Simulation summary

We ran vdW-DF3-opt2 on Cl5 Hg7 In1 S6 (space group P1̄, no. 2) and found that its calculated least direct gap is 1.44 eV.
When layered perovskite lanthanum dititanate (space group P2₁, no. 4) is calculated with r2SCAN, the electronic permittivity is 5.17.
When beta-selenium tetrachloride is calculated with HSE06+D3, the volume is 26.7 Å³/atom. In the lab, it shows a volume of 27.18 Å³/atom (diffraction).
When gadolinium hexaboride (GdB₆) (space group Pm3̄m, no. 221) is calculated with vdW-DF2, the volume is 10.2 Å³/atom. Experiment gives it a volume of 9.93 Å³/atom (diffraction).
When tungsten (W) is calculated with optB86b-vdW, the volume is 15.9 Å³/atom. In the lab, it shows a volume of 15.85 Å³/atom (diffraction).
When Br1 Cu1 Se3 (space group Pmna, no. 53) is calculated with rev-vdW-DF2, the volume is 25.0 Å³/atom. Experimentally, it has a volume of 24.80 Å³/atom (diffraction).
When tetragonal calcium tungsten oxide is calculated with B3LYP, the volume is 13.6 Å³/atom. When it is measured, the volume is 13.02 Å³/atom (298 K, diffraction).
We ran r2SCAN+U on La1 Ni1 O2 (space group P4/mmm, no. 123) (remark: in its own antiferromagnetic order) and found that its net moment is 0.00 μB/atom.